{"compound": "NaFe4S4", "space_group": "Cm", "method": "r2SCAN+rVV10", "volume [Å³/atom]": 19.4}
{"compound": "hexagonal La₆Mg₇Ag₅", "space_group": "P6̄2m", "method": "DFT (PBE)", "volume [Å³/atom]": 26.9}
{"compound": "rhombohedral ScMgMn₆Ge₅", "space_group": "R3m", "method": "DFT (r2SCAN)", "volume [Å³/atom]": 15.2}
{"compound": "cubic BaPb₃", "space_group": "Pm3̄m", "method": "DFT (r2SCAN)", "volume [Å³/atom]": 33.4}
{"compound": "monoclinic B₂O₃ (boron oxide)", "space_group": "C2", "method": "r2SCAN+rVV10", "volume [Å³/atom]": 9.3, "experimental value": "B2O3 (P3121): volume 9.05 Å³/atom (diffraction)"}
{"compound": "rhombohedral NiWF₆", "space_group": "R3̄", "method": "r2SCAN+U", "volume [Å³/atom]": 12.8}
{"compound": "tetragonal Gd₂YbSnC", "space_group": "P4/mmm", "method": "DFT (r2SCAN)", "volume [Å³/atom]": 23.8}
{"compound": "B2 ScZn", "space_group": "Pm3̄m", "method": "DFT (PBE)", "volume [Å³/atom]": 18.8, "experimental value": "volume 18.80 Å³/atom (diffraction)"}
{"compound": "orthorhombic CsAlH₂", "space_group": "Cmcm", "method": "hybrid DFT (HSE06)", "volume [Å³/atom]": 24.0}
{"compound": "ZnZr(BO3)2", "space_group": "R-3", "method": "hybrid DFT (HSE06)", "volume [Å³/atom]": 10.0}
{"compound": "C15 ScFe₂", "method": "DFT (r2SCAN)", "volume [Å³/atom]": 14.5, "experimental value": "volume 14.53 Å³/atom (diffraction)"}
{"compound": "monoclinic Tl₂Ti₂BrCl₅", "space_group": "C2", "method": "r2SCAN+U+rVV10", "volume [Å³/atom]": 26.1}
{"compound": "orthorhombic TiVBN", "space_group": "Cmcm", "method": "DFT (r2SCAN)", "volume [Å³/atom]": 9.3}
{"compound": "TlCdICl2", "space_group": "C2/c", "method": "r2SCAN+rVV10", "volume [Å³/atom]": 29.7}
{"compound": "trigonal CaNb₂N₂", "space_group": "P3̄m1", "method": "DFT (r2SCAN)", "volume [Å³/atom]": 13.8}
{"compound": "Ba6Mn2PdTe3O18", "space_group": "P-3m1", "method": "r2SCAN+U", "volume [Å³/atom]": 14.0}
{"compound": "rutile iron(II) fluoride", "method": "PBE+U", "volume [Å³/atom]": 12.9, "experimental value": "volume 12.16 Å³/atom (diffraction)"}
{"compound": "Nd2O2(SO4)", "space_group": "C2/c", "method": "r2SCAN+rVV10", "volume [Å³/atom]": 12.9, "experimental value": "Nd2O2(SO4) (I222): volume 12.90 Å³/atom (300 K, diffraction)"}
{"compound": "Cs2TlMoF6", "space_group": "Fm-3m", "method": "DFT (PBE)", "volume [Å³/atom]": 21.9, "experimental value": "volume 20.72 Å³/atom (diffraction)"}
{"compound": "trigonal RbMnCrSe₂", "space_group": "P3m1", "method": "DFT (r2SCAN)", "volume [Å³/atom]": 25.9}
{"compound": "tetragonal MnCoNi₂", "space_group": "I4/mmm", "method": "DFT (r2SCAN)", "volume [Å³/atom]": 11.4}
{"compound": "rhombohedral Li₃LuY₂As₄", "space_group": "R3̄m", "method": "DFT (r2SCAN)", "volume [Å³/atom]": 19.9}
{"compound": "cubic Si₂O₃F₂", "space_group": "I2₁3", "method": "DFT (r2SCAN)", "volume [Å³/atom]": 22.4}
{"compound": "tetragonal KNiAuF₆", "space_group": "I4̄m2", "method": "hybrid DFT (HSE06)", "volume [Å³/atom]": 16.7}